r²SCAN predicts that trigonal Nb6 Se8 Sn1 in P-3, No. 147 has a shear modulus of 53 GPa and a Young's modulus of 133 GPa. Boltzmann equation in r2SCAN+rVV10 predicts that orthorhombic Al2 As2 Mg1 Se1 in Pmn2₁, No. 31 (temperature: 300) has a mean lattice thermal conductivity in r2SCAN with dispersion forces at 300 K of 20.1 W/(m K) and a mean width of the phonons, as a share of their frequency, at 300 K by the Boltzmann equation in r2SCAN of 0.41 %. G0W0 with spin-orbit coupling gives rhombohedral Bi2 Li2 Na2 Sr1 in R-3m, No. 166 a computed band gap of 1.0 eV. r²SCAN predicts that antiperovskite Sr₃SbN has a computed band gap of 0.6 eV. In the lab, it shows a band gap of 1.15 eV (powder, diffuse reflectance). r²SCAN gives orthorhombic Ag10 Mg3 Y4 in Cmce, No. 64 a density of 7.14 g/cm³, an energy above competing phases of -12 meV/atom, a cohesive energy of 3.26 eV/atom and a states at Fermi level of 0.53 per eV per atom. r²SCAN gives orthorhombic B1 Re2 Ru1 in Cmcm, No. 63 a density of 16.60 g/cm³, an energy above competing phases of 48 meV/atom, a cohesive energy of 6.99 eV/atom and a states at Fermi level of 0.57 per eV per atom. DFT-LDA gives cubic Ir1 Lu2 Rh1 in Fm-3m, No. 225 a volume of 18 Å³/atom. r2SCAN+U gives orthorhombic Ba1 Mn3 O4 in Pmmm, No. 47 a bulk modulus of 124 GPa. r²SCAN predicts that triclinic Bi6 O12 Pb1 in P-1, No. 2 has a density of 9.27 g/cm³, an energy above competing phases of 31 meV/atom and a cohesive energy of 3.82 eV/atom. r2SCAN+U gives monoclinic B2 La1 O6 Ti1 in P2₁/m, No. 11 (remark: the magnetic order is undecided) a magnetic moment of 0.1 μB/atom. G0W0 with spin-orbit coupling gives tetragonal I2 Sr1 in P4₂/mnm, No. 136 a computed band gap of 6.0 eV. r²SCAN gives rhombohedral Al3 Na2 O6 Pt1 in R-3m, No. 166 a contrast of the reflectance between polarisations at 633 nm of 2 points, a mean ε2 of the transitions between bands from 800 to 2500 nm of 2.7, a mean absorption of a small sphere in water from 700 to 1350 nm of 21.1 μm² per μm³ and a mean absorption of a small sphere in water from 400 to 700 nm of 12.8 μm² per μm³.